{"formula": "ordered Mg₀.₅Zn₀.₅O", "sg": "R-3m, No. 166", "case": "neutral O interstitial, under -1.6% of biaxial strain in the (0001) plane ({111} on the underlying cubic axes), 28-atom cell", "xc": "HSEsol", "computed widest band gap in the vicinity of the Fermi level [eV]": 4.381, "computed energy separation between the highest filled and lowest empty states [eV]": 4.381, "observed": "Mg0.5Zn0.5O (alloy, P63mc): band gap 4.5 eV (film)"}
{"formula": "4H-Ag", "sg": "P63/mmc", "case": "(0001) surface, 4.7 Å film", "xc": "LDA", "surface energy [J m-2]": 1.17, "observed": "Ag (Fm-3m): mean surface energy 1.14 J/m² (crystal-vapour)"}
{"formula": "δ′-NTi₂", "sg": "I4₁/amd, No. 141", "case": "(001) slab, 4.4 Å film", "xc": "PBEsol", "surface energy [J m-2]": 1.96}
{"formula": "BC₂NbV₂", "sg": "P3m1, No. 156", "xc": "RPBE", "ΔHf [eV atom⁻¹]": -0.46}
{"formula": "As₃Fe₂Mn₃Ru", "sg": "Amm2, No. 38", "xc": "PBE", "crystallographic density Dx [g cm⁻³]": 8.110, "mean distance to the closest neighbouring atom [Å]": 2.441, "lattice constant a [Å]": 3.462, "length of lattice vector b [Å]": 11.01, "unit-cell parameter c [Å]": 6.469, "average nearest-neighbor distance around Fe (CN = 4) [Å]": 2.393}
{"formula": "WS2", "sg": "P63/mmc", "case": "sheet, 1 layer", "xc": "GLLB-SC", "electron effective mass m* [m0]": 0.31}
{"formula": "Ba3SrH6N2Se12", "sg": "P-6", "case": "P substituting for Se (2-fold site), 1 in 12", "xc": "SCAN", "remark": "doubtful: it includes the strain energy of another functional's geometry", "substitutional energy [eV]": 0.60}
{"formula": "FeNiB2", "case": "(010) film, about 9 Å thick (on the ordered crystal's own axes)", "xc": "LDA", "N(E) within ~0.2 eV of EF [states/eV per atom]": 0.463}
{"formula": "Te₃V₂", "sg": "R-3, No. 148", "xc": "PBEsol", "N(E) within ~0.4 eV of EF [states/eV per atom]": 0.914, "near-EF spin polarization [%]": 75.73, "maximum local spin moment [Bohr magnetons]": 2.049}
{"formula": "In6PAs5", "sg": "P3m1", "case": "neutral As vacancy (site 4 of 5), 36-atom cell", "xc": "r2SCAN", "remark": "doubtful: the moment doesn't fit the electron count, so bands are partly filled on this k-mesh", "total spin magnetic moment of the cell [Bohr magnetons]": 0.875, "maximum local spin moment [Bohr magnetons]": 0.065}
{"formula": "C₃Nb₂Ta₂", "sg": "R3m, No. 160", "case": "(11-20) slab, 4.7 Å film", "xc": "PBEsol", "mean distance to the closest neighbouring atom [Å]": 2.067, "slab thickness d between the centres of the outermost atoms [Å]": 3.095, "smallest interatomic separation [Å]": 2.009}
{"formula": "HfNb₂Si₄Ti", "sg": "R3m, No. 160", "case": "neutral Hf vacancy, 32-atom cell", "xc": "LAK", "N(E) within ~0.4 eV of EF [states/eV per atom]": 0.505}